Simulation summary

Task: estimate the r2SCAN result for Sr2HfFeO6 (space group Fm-3m).
Answer: average volume per atom 12.1 Å³ per atom

Task: estimate the MEAM (force field) result for NiCoFe₂ (space group P4mm).
Answer: average volume per atom 11.6 Å³ per atom

Task: estimate the PET-OMat-S (machine-learned potential) result for CaCu5-type Co₅La (under biaxial strain of +2.4% in the (112̄0) plane, other dimensions fixed).
Answer: E_strain 11.29 meV/atom and average in-plane normal stress (+ tensile, − compressive) 4.934 GPa

Task: estimate the HSE06@PBE result for ordered LaTa₀.₅Nb₀.₅O₄ (space group C2).
Answer: calculated energy band gap 5.77 eV

Q: What does PBE give for LiPtIn2 (space group Fm-3m)?
A: The single-crystal elastic constant C44 is 52.26 GPa, the ν_VRH is 0.341, the longitudinal acoustic velocity (polycrystalline average) is 3.536 km s⁻¹, the polycrystalline transverse sound velocity is 1.737 km s⁻¹ and the Debye temperature (elastic) is 221.4 K.

Task: estimate the PBE+D3 result for ordered Ga₀.₅Al₀.₅Sb (space group P3m1).
Answer: average volume per atom 29.5 Å³ per atom

Q: What does LDA give for AlYN₂ (space group P4/mmm) (P = 3 GPa)?
A: The average volume per atom is 11.5 Å³ per atom.

Q: What does rev-vdW-DF2 give for Ga2MnGeTe5 (space group P3m1)?
A: The theoretical density is 6.306 g/cm³, the average nearest-neighbor distance is 2.753 Å, the unit-cell parameter a is 4.043 Å, the cell parameter along the c axis is 16.84 Å and the mean Ga-site bond distance (CN = 6) is 2.960 Å.

Task: estimate the PET-MAD-S 1.6 (machine-learned potential) result for HfTiNbN3 (space group P3m1).
Answer: lowest zone-center optical phonon frequency (negative if imaginary) 110.6 1/cm

Q: What does PBE+D3 give for LaOI (space group P4/nmm)?
A: The mean electronic dielectric constant ε∞ is 4.994, the polarization-averaged long-wavelength refractive index is 2.235 and the linear birefringence (e-ray index minus o-ray index) is -0.123.

Task: estimate the PBE+D3(BJ) result for VSSe (space group P3m1) (+1.6% biaxial strain in the (0001) plane).
Answer: magnetic moment per atom 0.19 μ_B/atom

Task: estimate the revTPSS result for HgB₂ZrO₆ (space group R3̄) (remark: doubtful: it includes the strain energy of another functional's geometry).
Answer: enthalpy of formation -2.24 eV atom⁻¹

Task: estimate the PBEsol+D3 result for Cd₄Mg₃SeTe₆ (space group Cm).
Answer: enthalpy of formation -0.50 eV atom⁻¹

Q: What does PBEsol give for In2Ga2SeTe3 (space group Pmm2) (at 3 GPa)?
A: The longest Ga bond length in the first coordination shell is 2.938 Å and the volume change is -4.872 %.

Q: What does PET-MAD-S 1.6 (machine-learned potential) give for ordered Cd₀.₅Zn₀.₅S (space group Pmc2₁)?
A: The average volume per atom is 22.3 Å³ per atom.

Q: What does rigid-ion Morse (force field) give for TiSiO₄ (space group Cmmm) (+2% uniaxial strain parallel to [001])?
A: The E_strain is 3.849 meV/atom and the uniaxial stress σ (positive in tension) is 6.463 GPa.

Task: estimate the PBEsol result for ordered ZrGe₀.₅Si₀.₅O₄ (space group I4̄) (under biaxial strain of +3% in the (110) plane, other dimensions fixed).
Answer: calculated energy band gap 3.58 eV

Q: What does PET-OMat-S (machine-learned potential) give for AlHf₆BSb (space group P6̄)?
A: The lowest zone-center optical phonon frequency (negative if imaginary) is 85.48 1/cm.

Task: estimate the vdW-DF result for ordered Cd₀.₂₅Hg₀.₂₅Zn₀.₅S (space group Cm) (P = 1.5 GPa).
Answer: calculated Eg^dir 0.917 eV

In the lab, unstrained GaSe (P63/mmc) shows a volume of 24.24 Å³/atom (diffraction).
Task: estimate the CHGNet 0.3.0+D3(BJ) (machine-learned potential) result for beta-GaSe (space group P6₃/mmc) (under biaxial strain of +2.4% in the (0001) plane).
Answer: average volume per atom 24.4 Å³ per atom

Q: What does AM05 give for ordered ScIn₀.₅Ga₀.₅O₃ (space group R3) (remark: doubtful)?
A: The hole effective mass (harmonic mean over directions) is 1.455 mₑ.

Task: estimate the LDA result for WTaSe₄ (space group P3̄m1).
Answer: D(E) averaged from about 0.4 eV below to about 0.4 eV above EF 0.361 states/eV per atom

Task: estimate the HSEsol result for PbGe₄Se₃Te₂ (space group R3m).
Answer: calculated Eg^dir 0.929 eV

Q: What does PBEsol give for an atomically thin sheet of GaS (uniaxial strain εxx = -0.8%, x ∥ shortest lattice vector)?
A: The average nearest-neighbor distance is 2.326 Å, the thickness d from the bottommost to the topmost atom is 4.616 Å, the shortest Ga–neighbor distance in the first coordination shell is 2.326 Å, the longest Ga bond length in the first coordination shell is 2.433 Å and the in-plane lateral strain is 0.218 %.

Task: estimate the PBE result for Cs3LuCl3Br3 (space group R3m) (at 1 GPa).
Answer: calculated Eg^dir 4.408 eV

Q: What does LDA give for SnSi2 (space group I41/amd) (remark: doubtful)?
A: The D(E) averaged from about 0.2 eV below to about 0.2 eV above EF is 0.329 states/eV per atom.

Q: What does PBEsol give for Zr₂PbBaO₆ (space group Pmm2) (under biaxial strain of -2% in the (001) plane)?
A: The average volume per atom is 14.3 Å³ per atom.

Task: estimate the LDA+U result for Hg4S3Se (space group P3m1) (on the lattice of Cd4S3Se).
Answer: calculated energy band gap 0.00 eV

Task: estimate the PBE result for InGaZnO4 (space group R3m) (-1.6% biaxial strain in the (0001) plane) (remark: doubtful).
Answer: hole effective mass (harmonic mean over directions) 1.024 mₑ

Q: What does PBEsol give for SrClI (space group F4̄3m) (remark: doubtful: the cell is unstable against strain in DFT)?
A: The single-crystal elastic constant C11 is 55.57 GPa, the single-crystal elastic constant C12 is 16.00 GPa and the single-crystal elastic constant C44 is -8.10 GPa.

Task: estimate the PBE+D3(BJ) result for GaCuO₂ (space group P4mm).
Answer: D(E) averaged from about 0.2 eV below to about 0.2 eV above EF 0.349 states/eV per atom and average electron speed at the Fermi level 5.289 10⁵ m/s

Task: estimate the MS2 result for an atomically thin sheet of PtSSe.
Answer: calculated Eg^dir 1.929 eV